Simulation summary

[PBEsol] hexagonal ordered Na0.5Li0.5O (P6_3/mmc): volume = 10.2 Å³ per atom
[HSE06] NbCo5 (Cmmm) (remark: doubtful: the cell isn't fully relaxed): volume = 12.7 Å³ per atom
[r²SCAN] CoPt3 (Pm-3m), +3% biaxial strain in the (001) plane: magnetic moment = 0.79 μB per atom; vs measured: unstrained Co0.25Pt0.75 (Pm-3m): saturation moment per atom = 0.61 μB
[HSE12s] In2AlGaN3As (Pm): volume = 15.4 Å³ per atom
[B3PW91] tetragonal MgAg2SiS4 (I-42m): computed band gap = 2.98 eV
[r²SCAN] orthorhombic PtSbSe (Pmn2_1): phonon-limited resistivity at 300 K = 35.6 μΩ cm
[r2SCAN+rVV10] orthorhombic MgZn2O3 (Immm): formation energy = -2.07 eV per atom
[r²SCAN] tetragonal BaCaMg (P4/nmm): volume = 42.4 Å³ per atom
[r²SCAN] Ca2Mg3Au (R-3m): formation energy = -0.33 eV per atom
[r²SCAN] ScRhPdCu (Pmmm): phonon-limited resistivity at 300 K = 13.0 μΩ cm
[r²SCAN] Nb2CuSn (P4/mmm) (remark: doubtful): electron-phonon coupling constant λ = 0.468
[PET-MAD-S 1.6 (machine-learned potential)] orthorhombic BeCd2S3 (Cmc2_1): volume = 20.9 Å³ per atom